[optB86b-vdW] intermetallic CoGa₃ [P4₂/mnm]: net magnetization = 0.0 Bohr magnetons per atom
[r2SCAN+rVV10] delafossite CuFeO₂ [R-3m] (remark: in its own antiferromagnetic order): net magnetization = 0.0 Bohr magnetons per atom; vs expt.: saturation moment per atom = 1.25 μB (delafossite, rhombohedral, powder, in a saturating field, 8 K, pulsed-field magnetization)